Task: estimate the DFT-PBEsol result for BiSbS3 in C2 (remark: doubtful: it relaxed to a cell whose proportions differ from the given one's by over 8%).
Answer: formation energy -0.26 eV atom⁻¹

Q: What does WC give for YScAl₂N₄ in P4/mmm, #123?
A: The hole eff. mass (directional harmonic avg.) is 0.274 m_0.

Q: What does DFT-r2SCAN give for SnSi₅Ge₆ in P3m1, #156 (-3% biaxial strain in the (0001) plane)?
A: The computed band gap Eg is 0.00 eV.

Q: What does DFT (LDA) give for HfSnSe₂Te₂ in Pm, #6 (-2.4% biaxial strain in the (100) plane)?
A: The density of states within about 0.2 eV of the Fermi energy is 0.219 states/eV per atom.

Task: estimate the DFT-r2SCAN result for ordered Sn₀.₄Ge₀.₂Si₀.₄ in Imm2, #44 (+1.2% uniaxial strain along [100]).
Answer: cell parameter a 4.202 Å, cell length b 4.203 Å, length of lattice vector c 29.79 Å, volumetric mass density 4.625 g/cm^3, mean nearest-neighbour distance 2.519 Å and shortest bond length from Sn to its first coordination sphere 2.587 Å

Q: What does PET-OMat-S (machine-learned potential) give for Ru₃Co in Imm2, #44 (-3% uniaxial strain along [010])?
A: The total energy per atom referenced to zero strain is 16.47 meV per atom and the uniaxial normal stress (compression negative) is -13.49 GPa.

Q: What does SCAN give for TiSiO₄ in F4̄3m, #216 (at 1.5 GPa)?
A: The computed band gap Eg is 4.77 eV.

Q: What does SevenNet-l3i5 (machine-learned potential) give for HInO₂ in Pa3̄, #205 (started as P213)?
A: The formation energy is -1.34 eV atom⁻¹.

Q: What does DFT (LDA) give for cubic SrTiO₃ (-2% uniaxial strain along [001])?
A: The total energy per atom referenced to zero strain is 5.232 meV per atom and the uniaxial normal stress (compression negative) is -7.373 GPa.

Task: estimate the SevenNet-l3i5 (machine-learned potential) result for TiV3O8 in C2/m.
Answer: cell volume per atom 10.4 Å^3/atom

Q: What does r²SCAN+D3(BJ) give for Ge3SiO8 in R-3 (+2.4% biaxial strain in the (0001) plane)?
A: The hole eff. mass (directional harmonic avg.) is 0.794 m_0.

Task: estimate the DFT (LDA) result for ordered KBr₀.₅I₀.₅ in P4/mmm, #123 (+4.5% shear strain between [100] and [001]).
Answer: total energy per atom referenced to zero strain 1.363 meV per atom and τ 0.307 GPa

Task: estimate the DFT-PBE result for PbAl₂ZrO₆ in R32, #155.
Answer: formation energy -2.51 eV atom⁻¹

Task: estimate the DFT-PBE result for Zn₃SSeTe in P3m1, #156 (+3% biaxial strain in the (11-20) plane, other dimensions held).
Answer: mean nearest-neighbour distance 2.512 Å, shortest bond length from Se to its first coordination sphere 2.531 Å and longest Se–neighbour distance in the first coordination sphere 2.561 Å

Q: What does DFT-PBEsol give for Cu₄O₂SeS in P2, #3 (-1.5% biaxial strain in the (001) plane)?
A: The density of states within about 0.2 eV of the Fermi energy is 0.426 states/eV per atom and the total energy per atom referenced to zero strain is 2.638 meV per atom.

Q: What does DFT-r2SCAN give for InAlN2 in P3m1 (+3% uniaxial strain along [0001])?
A: The me* is 0.15 m_0.

Q: What does LAK give for WSiC₂ in P3m1, #156?
A: The formation energy is 0.19 eV atom⁻¹.

Q: What does PET-MAD-S 1.6+D3(BJ) (machine-learned potential) give for GaSb-I (remark: without LO-TO splitting)?
A: The ω_max(Γ) is 227 cm-1.
As measured, it has a highest zone-centre phonon of 225.6 cm⁻¹ (zinc blende, Raman scattering).

Task: estimate the PET-OMat-S (machine-learned potential) result for TaNb4 in Fmmm.
Answer: min. optical phonon freq. at Γ (imag. as negative) 30.30 cm-1

Q: What does PET-OMAD-S (machine-learned potential) give for SnSi₅C₆ in Cm, #8 (+2.4% biaxial strain in the (001) plane, other dimensions held)?
A: The total energy per atom referenced to zero strain is 18.12 meV per atom and the mean in-plane stress (negative in compression) is 10.28 GPa.

Q: What does revTPSS give for La₂ScAlO₆ in P4/mmm, #123?
A: The computed band gap Eg is 2.87 eV.

Task: estimate the DFT-PBE result for TaWAl₁₀ in P312, #149 (-2.4% uniaxial strain along [11-20]) (remark: doubtful).
Answer: density of states within about 0.4 eV of the Fermi energy 0.294 states/eV per atom

Task: estimate the DFT-PBE result for Y₂ScAlN₄ in I4/mmm, #139.
Answer: formation energy -1.34 eV atom⁻¹

Task: estimate the PET-OMAD-S+D3(BJ) (machine-learned potential) result for MoSeTe in P-3m1 (+2% biaxial strain in the (0001) plane).
Answer: cell volume per atom 21.3 Å^3/atom